Calculated properties

Calculations on a slab cut parallel to the (112̄0) plane of cadmium silicon diarsenide (CdSiAs₂) (ca. 8 Å thick, in the ordered crystal's own setting, outermost As sites occupied by Sb) with PBE+D3(BJ) yield a calculated minimum direct energy gap of 0.440 eV.
Calculations on a freestanding sheet of r-boron nitride (space group No. 160) (4 monolayers) with HSE06@PBE yield a calculated minimum direct energy gap of 5.650 eV. Experimentally, BN (hexagonal (layered), P63/mmc) has a smallest direct gap of 6.42 eV (film, 300 K, photocurrent excitation spectroscopy).
Calculations on CuPt-type GaAs₀.₅Sb₀.₅(112̄0) (slab thickness = 4.2 Å) with PBEsol yield a calculated minimum direct energy gap of 1.443 eV. In experiments on bulk GaAs0.5Sb0.5 (alloy, F-43m), the band gap is 0.81 eV.
Calculations on CaMgO₄(001) (space group No. 14) (slab thickness = 7.8 Å) with PBEsol yield a calculated minimum direct energy gap of 3.160 eV.
With PBEsol, we obtain for wurtzite magnesium telluride(112̄0) (slab thickness = 6.8 Å) a calculated minimum direct energy gap of 2.708 eV. Measurements on bulk MgTe (β, wurtzite, P63mc) find a band gap of 3.49 eV (direct).
Calculations on Pb₂SnS₂Se(112̄0) (space group No. 156) (slab thickness = 8.5 Å) with HSE06@PBE yield a calculated minimum direct energy gap of 1.723 eV.
With PBE, we obtain for a freestanding sheet of alpha-molybdic oxide (space group No. 62) (1-layer) a calculated minimum direct energy gap of 2.495 eV. When MoO3 (orthorhombic alpha-MoO3, Pnma) is measured, the smallest direct gap is 3.2 eV (nanostructure, diffuse reflectance spectroscopy).
Calculations on the (100) surface of GaAlN2 (space group Pmn21) (9.4 Å film) with PBE yield a calculated minimum direct energy gap of 2.493 eV.
With PBE+D3, we obtain for ordered CdS₀.₂Te₀.₈ (space group No. 160) a calculated minimum direct energy gap of 0.443 eV.
Calculations on a slab cut parallel to the (112̄0) plane of lithium indium sulfide (LiInS₂) (approximately 8 Å thick, indexed in the unit cell of the ordered structure) with HSE06@PBE yield a calculated minimum direct energy gap of 3.571 eV.
With HSE06, we obtain for Pb₃S₂Se (space group No. 164) a calculated minimum direct energy gap of 0.730 eV.
Calculations on a sheet of Hf3ZrSe8 (space group P-3m1) (2 layers) with HSE06@PBE yield a calculated minimum direct energy gap of 1.151 eV.
With PBEsol, we obtain for a freestanding sheet of HfSSe (space group No. 10) (4 monolayers) a calculated minimum direct energy gap of 0.484 eV.
Calculations on M'-yttrium orthotantalate(010) (space group No. 13) (slab thickness = 10.8 Å) with vdW-DF2 yield a calculated minimum direct energy gap of 4.203 eV. Experiment gives bulk YTaO4 (C2/c) a band gap of 5.0 eV (transmittance).
With r2SCAN, we obtain for ordered Mg₀.₅Cd₀.₅S(112̄0) (space group No. 156) (slab thickness = 6.1 Å) a calculated minimum direct energy gap of 3.053 eV.
With r2SCAN, we obtain for the (010) face of niobia (Nb₂O₅) (space group No. 59) (slab thickness = 19.3 Å) a calculated minimum direct energy gap of 2.263 eV. In the lab, bulk Nb2O5 (orthorhombic, Pbam) shows a band gap of 3.5 eV.
With HSEsol, we obtain for a (001) film of FeS2 (about 8 Å thick, with Se for the outermost S) a calculated minimum direct energy gap of 2.003 eV.
With r2SCAN, we obtain for ordered Ga₀.₄Al₀.₆P₀.₄As₀.₆(100) (space group No. 44) (slab thickness = 8.0 Å) a calculated minimum direct energy gap of 1.543 eV.
With r2SCAN, we obtain for ordered In₀.₇₅Ga₀.₂₅N(010) (space group No. 8) (slab thickness = 5.2 Å) a calculated minimum direct energy gap of 0.657 eV.
With PBE0@PBE, we obtain for Ba₂Li₂CS (space group No. 187) a calculated minimum direct energy gap of 1.923 eV.
Calculations on orthorhombic zinc monoarsenide(001) (slab thickness = 3.8 Å) with r2SCAN yield a calculated minimum direct energy gap of 1.630 eV.
With HSE06@PBE, we obtain for hexagonal cesium magnesium trichloride (space group No. 194) a calculated minimum direct energy gap of 6.435 eV. Experimentally, CsMgCl3 (P63/mmc) has a band gap of 8.5 eV.
With LDA, we obtain for cuprite-type argentous oxide(111) (space group No. 224) (slab thickness = 5.4 Å) a calculated minimum direct energy gap of 0.756 eV. Experiment gives bulk Ag2O (Pn-3m) a band gap of 1.4 eV.
With PBE0@PBE, we obtain for the (010) surface of Ta2O5 (space group Pmmn) (6.6 Å film) a calculated minimum direct energy gap of 5.381 eV. As measured, bulk Ta2O5 (Amm2) has a band gap of 4.0 eV (powder, diffuse reflectance).